Crystal & Space group & System & observed & Method & Heat of formation [eV atom⁻¹] \\
\hline
Al1 Bi7 Ge1 O28 Si7 & #1 & - & - & B3LYP & -2.20 \\
Ba2WRe2O12 & C2/c & - & - & PBEsol & -2.27 \\
ordered HfZnGe$_{0.5}$Si$_{0.5}$ & #12 & - & - & r²SCAN & -0.48 \\
Al1 Bi2 Ir1 O6 & #148 & no spin & - & r²SCAN & -1.58 \\
Co2 Fe3 Mn1 Si2 & #160 & - & - & r²SCAN & -0.31 \\
La5RhTe4 & C2/m & - & - & r²SCAN+rVV10 & -1.61 \\
ordered Sc$_{0.5}$Al$_{0.5}$N & #186 & - & - & r²SCAN & -1.69 \\
ordered Ga$_{0.5}$Al$_{0.5}$BO$_{3}$ & #148 & - & - & HSE06 & -2.53 \\
O9 Te4 & #148 & - & - & r²SCAN+D4 & -1.08 \\
Bi2 C6 Zr7 & #164 & - & - & r²SCAN & -0.90 \\
Cs1 Mg1 Si1 Te3 & #12 & - & - & r²SCAN+rVV10 & -0.80 \\
Sc27GeN24 & P3m1 & - & - & r²SCAN & -2.04 \\
AgTaO$_{3}$ (silver tantalate) & #167 & - & - & HSE06 & -2.09 \\
Bi4 Hg1 O16 W3 & #9 & - & - & r²SCAN & -1.80 \\
CaSn2Te3 & Immm & - & - & r²SCAN & -0.80 \\
As2 Mg1 Ni2 & #139 & - & - & r²SCAN & -0.30 \\
Hf1 Lu2 Mg1 N4 & #139 & - & - & r²SCAN & -1.84 \\
Au1 Ca8 Gd15 O32 & #8 & - & - & r²SCAN & -3.30 \\
LaCu2NiFe4O12 & Immm & - & - & r²SCAN+U & -1.63 \\
Sr6Ga2As2Se5 & R-3m & - & - & r²SCAN+rVV10 & -1.82 \\
Cu6Ge5O14(CO4) & P1 & - & - & r²SCANh & -1.31 \\
Mo3 O12 Rh2 & #65 & - & - & r²SCAN+U & -1.52 \\
LaCoO$_{3}$ (lanthanum cobaltite) & #140 & - & LaCoO3 (R-3c): formation enthalpy -1232 kJ/mol (powder, 298.15 K, acid solution calorimetry) & r²SCAN+U & -2.52 \\
(C$_{16}$H$_{17}$ONTe)(C$_{16}$H$_{17}$O$_{2}$N) & #1 & - & - & r²SCAN+D4 & -0.07 \\